Computed values

## Ta2VSe2S4 (Cm), neutral vanadium vacancy (Vac_V), V-rich growth conditions
r2SCAN+rVV10 results
formation energy: 5.35 eV

## LiRuO3 (lithium ruthenium oxide) (C2/c)
r²SCAN results
maximum atomic magnetic moment μ_max: 1.44 μ_B
μ_0M_s: 0.00 T
energy of the lowest non-ferromagnetic order relative to the ferromagnetic state: -132 meV per magnetic atom

## corundum-type Mg4Nb2O9
r2SCAN+rVV10 results
heat of formation: -3.05 eV per atom
observed: formation enthalpy -4424 kJ/mol (powder, DSC heat of reaction of MgO with Nb2O5)

## NaAgBeSiS4 (Pc)
HSE06 results
theoretical minimum direct band gap: 4.30 eV

## intermetallic NaTi4W18Bi4 (P4/mmm)
r²SCAN results
V/N: 18.9 Å³ per atom

## Ti3O3N2 (Cmc21)
HSE06 results
heat of formation: -2.51 eV per atom

## Hg2OCl2 (P-1)
r2SCAN+D4 results
modulus of rigidity: 6 GPa
Young's modulus: 17 GPa

## CsSr4N8 (Fmmm)
r2SCAN+rVV10 results
heat of formation: -0.62 eV per atom

## intermetallic Ba4Tb8Rh12Ir11 (P2/m), (0 0 1)-oriented surface, alternative termination
r²SCAN results
E_surf: 0.51 J/m2

## SrPd7BrF15 (R3)
r2SCAN0 results
density: 6.07 g cm⁻³
formation energy ΔE_cp relative to the most competing phases: 57 meV atom⁻¹

## B37N35 (Pm)
HSE06 results
theoretical E_g: 2.39 eV

## RbTi5N6 (rubidium titanium nitride) (P-3m1)
r²SCAN results
magnetic moment per atom: 0.00 μB per atom

## KCuIn2Se4 (potassium copper indium selenide) (I-42m)
r2SCAN+rVV10 results
magnetic moment per atom: 0.00 μB per atom

## KHf2N3 (potassium hafnium nitride) (I4/mmm)
r2SCANh results
V/N: 15.2 Å³ per atom

## Ta2Nb2W3As2 (tantalum niobium tungsten arsenide) (I4/mmm)
r²SCAN results
modulus of rigidity: 98 GPa
Young's modulus: 238 GPa

## manganese(II) selenide (P63mc)
r2SCAN+rVV10 results
CB to CB+1 separation ΔE at the CBM k-point: 0.07 eV
minimum splitting between the top two valence bands near the VBM: 0.00 eV
m_h* along the lightest direction: 0.99 m0
m_h* along the heaviest direction: 7.92 m0
depth of the highest opposite-spin valence state below the valence band maximum: 0.00 eV
separation ΔE between the top valence band and the next lower band at the hole band edge: 0.23 eV